r²SCAN+U shifted to the HSE06 gap gives Li2VF5·H2O [P-1] a long-wavelength index of refraction of 1.46, an optical permittivity ε_opt of 2.12, a refractive index at 589 nm of 1.46, a birefringence in the long-wavelength limit of 0.065, an optical birefringence at 589 nm of 0.068 and a constringence of 72.

r²SCAN+rVV10 shifted to the HSE06 gap gives Cl7 Na3 Tc1 [Cm] a long-wavelength index of refraction of 1.76, an optical permittivity ε_opt of 3.10, a refractive index at 589 nm of 1.82, a birefringence in the long-wavelength limit of 0.019, an optical birefringence at 589 nm of 0.027 and a constringence of 14.

r²SCAN+U+rVV10 shifted to the HSE06 gap predicts that Cl2 I1 Ti1 [Amm2] has a long-wavelength index of refraction of 2.06, an optical permittivity ε_opt of 4.25, a refractive index at 589 nm of 2.20, a birefringence in the long-wavelength limit of 0.189, an optical birefringence at 589 nm of 0.254 and an optical absorption edge at 1 μm⁻¹ (direct transitions only) of 2.43 eV.

r²SCAN shifted to the HSE06 gap gives Au1 Cu2 P1 S4 [I-42m] a long-wavelength index of refraction of 2.93, an optical permittivity ε_opt of 8.58, a refractive index at 589 nm of 3.40, a birefringence in the long-wavelength limit of 0.092, an optical birefringence at 589 nm of 0.140 and an optical absorption edge at 1 μm⁻¹ (direct transitions only) of 2.03 eV.

r²SCAN+rVV10 shifted to the HSE06 gap predicts that H1 Se2 U1 [R3m] has a long-wavelength index of refraction of 3.16, an optical permittivity ε_opt of 10.0, a refractive index at 589 nm of 3.10, a birefringence in the long-wavelength limit of 0.561, an optical birefringence at 589 nm of 0.074 and an optical absorption edge at 1 μm⁻¹ (direct transitions only) of 1.89 eV.

r²SCAN shifted to the HSE06 gap predicts that Ru1 Te1 Ti1 [F-43m] has a long-wavelength index of refraction of 4.03, an optical permittivity ε_opt of 16.3, a refractive index at 589 nm of 5.50, an optical absorption edge at 1 μm⁻¹ (direct transitions only) of 2.04 eV, a calculated absorption onset energy minus bandgap of 0.36 eV and an optical absorption edge at 10 μm⁻¹ (direct transitions only) of 2.20 eV.

r²SCAN shifted to the HSE06 gap gives Eu1 Lu1 N7 Si4 [P63mc] a long-wavelength index of refraction of 2.13, an optical permittivity ε_opt of 4.54, a refractive index at 589 nm of 2.19, a birefringence in the long-wavelength limit of 0.015, an optical birefringence at 589 nm of 0.025 and an optical absorption edge at 1 μm⁻¹ (direct transitions only) of 2.83 eV.

r²SCAN+rVV10 shifted to the HSE06 gap predicts that Br4 Cl4 Ga2 Pd1 [C2/m] has a long-wavelength index of refraction of 1.91, an optical permittivity ε_opt of 3.65, a refractive index at 589 nm of 1.98, a birefringence in the long-wavelength limit of 0.253, an optical birefringence at 589 nm of 0.311 and a constringence of 17.

r²SCAN+rVV10 shifted to the HSE06 gap predicts that K1 Li1 S4 W1 [P21/m] has a long-wavelength index of refraction of 2.29, an optical permittivity ε_opt of 5.26, a refractive index at 589 nm of 2.50, a birefringence in the long-wavelength limit of 0.084, an optical birefringence at 589 nm of 0.130 and an optical absorption edge at 1 μm⁻¹ (direct transitions only) of 2.83 eV.

r²SCAN+rVV10 shifted to the HSE06 gap gives As1 F1 O1 [P21] a long-wavelength index of refraction of 1.73, an optical permittivity ε_opt of 3.00, a refractive index at 589 nm of 1.76, a birefringence in the long-wavelength limit of 0.077, an optical birefringence at 589 nm of 0.085 and a constringence of 37.

r²SCAN+rVV10 shifted to the HSE06 gap gives C3H3CsN2O3S [P21/c] a long-wavelength index of refraction of 1.67, an optical permittivity ε_opt of 2.78, a refractive index at 589 nm of 1.69, a birefringence in the long-wavelength limit of 0.087, an optical birefringence at 589 nm of 0.095 and a constringence of 46.

r²SCAN+rVV10 shifted to the HSE06 gap predicts that C10H16O5 [P1] has a long-wavelength index of refraction of 1.57, an optical permittivity ε_opt of 2.46, a refractive index at 589 nm of 1.58, a birefringence in the long-wavelength limit of 0.038, an optical birefringence at 589 nm of 0.039 and a constringence of 77.

r²SCAN+U shifted to the HSE06 gap gives CaVO3 [P-1] a long-wavelength index of refraction of 2.49, an optical permittivity ε_opt of 6.22, a refractive index at 589 nm of 2.74, a birefringence in the long-wavelength limit of 0.259, an optical birefringence at 589 nm of 0.414 and an optical absorption edge at 1 μm⁻¹ (direct transitions only) of 1.82 eV.

r²SCAN shifted to the HSE06 gap gives LiNb7O12 [P21/c] a long-wavelength index of refraction of 3.93, an optical permittivity ε_opt of 15.4, a refractive index at 589 nm of 2.69, a birefringence in the long-wavelength limit of 0.797, an optical birefringence at 589 nm of 0.965 and an optical absorption edge at 1 μm⁻¹ (direct transitions only) of 0.71 eV.

r²SCAN+rVV10 shifted to the HSE06 gap predicts that Ag1 Cl5 Fr2 [I4mm] has a long-wavelength index of refraction of 2.41, an optical permittivity ε_opt of 5.82, a refractive index at 589 nm of 1.06, a birefringence in the long-wavelength limit of 0.657, an optical birefringence at 589 nm of 0.121 and an optical absorption edge at 1 μm⁻¹ (direct transitions only) of 1.27 eV.

r²SCAN+rVV10 shifted to the HSE06 gap predicts that CdAs2 [I4122] has a long-wavelength index of refraction of 3.49, an optical permittivity ε_opt of 12.2, a refractive index at 589 nm of 4.38, a birefringence in the long-wavelength limit of 0.165, an optical birefringence at 589 nm of 0.139 and an optical absorption edge at 1 μm⁻¹ (direct transitions only) of 1.74 eV. Experiment gives it an electronic permittivity of 10 (high-frequency reflectivity) and a size of the birefringence of 0.3 (at 10000 nm, optically positive, infrared dispersion of the refractive indices).